First-principles data

## L12 ZrIr3 (space group Pm-3m)
GGA-PBE results
cell volume per atom: 15.7 Å³/atom
measured: volume = 15.29 Å³/atom (diffraction)

## CdI2-type HfS<sub>2</sub>, 2D sheet, 2 layers
optB88-vdW results
cleavage energy: 0.40 J m⁻²

## C (space group Fd-3m), Si substitutional (Si<sub>C</sub>), 1 in 54
GGA-PBEsol results
cell length a: 3.589 Å
doped-site bond distance d<sub>avg</sub>, averaged over the 4 nearest neighbours: 1.726 Å
ΔV<sub>atom</sub>/V<sub>atom</sub>: 3.027 %

## GeC (space group Cm), In replacing Ge (In<sub>Ge</sub>) (site 5 of 5), 1 in 15
DFT-LDA results
calculated maximum gap around the Fermi energy: 1.875 eV
calculated electronic gap between occupied and empty levels: 0.000 eV

## r-BN (space group R3m)
rev-vdW-DF2 results
cell volume per atom: 8.9 Å³/atom
measured: BN (F-43m): volume = 5.91 Å³/atom (diffraction)

## In<sub>3</sub>Al<sub>2</sub>P<sub>3</sub>As<sub>2</sub> (space group R3m)
MACE-MPA-0 (machine-learned potential) results
elastic constant C<sub>44</sub>: 23.80 GPa

## RuNiAl6 (space group P-6m2), (11-20) surface, 6.3 Å film
DFT-LDA results
mean nearest-neighbor separation: 2.428 Å
height difference between the highest and lowest nuclei in the film: 4.452 Å
min. internuclear distance: 2.297 Å

## AgGaSeTe (space group P3m1), (11-20) surface, 5.8 Å film
PET-OMat-S (machine-learned potential) results
surface energy γ: -0.18 J m⁻²

## alumotantite (AlTaO<sub>4</sub>), (010) slab, 11.3 Å film
GGA-PBEsol results
mean nearest-neighbor separation: 1.837 Å
height difference between the highest and lowest nuclei in the film: 10.06 Å
min. internuclear distance: 1.771 Å

## Pt4Pd (space group C2/m)
SevenNet-l3i5 (machine-learned potential) results
cell volume per atom: 15.7 Å³/atom

## Sb<sub>2</sub>Se<sub>3</sub>, 2D sheet
GGA-PBE results
electron affinity χ: 4.47 eV

## wurtzite AlAs, neutral interstitial Al (Al<sub>i</sub>), 48-atom cell, As-rich
r²SCAN+D3(BJ) results
remark: doubtful: it includes the strain energy of another functional's geometry
defect formation energy: 5.00 eV

## Al2Se3 (space group Cc), (010) surface, 6.7 Å film
GGA-PBEsol results
IP: 5.80 eV

## CaB<sub>3</sub>C<sub>3</sub> (space group R3m), neutral missing B atom (v<sub>B</sub>), 28-atom cell
GGA-PBE results
density of states N(E) averaged over approximately E<sub>F</sub> ± 0.4 eV: 0.193 states/eV per atom

## Na3AlGeSe (space group Ima2), (010) surface, 6.9 Å film
PET-OMat-S (machine-learned potential) results
surface energy γ: 0.23 J m⁻²

## (110) zinc-blende SiGe surface, 7.9 Å film, hydrogen-capped
GGA-PBEsol results
electron affinity χ: 3.40 eV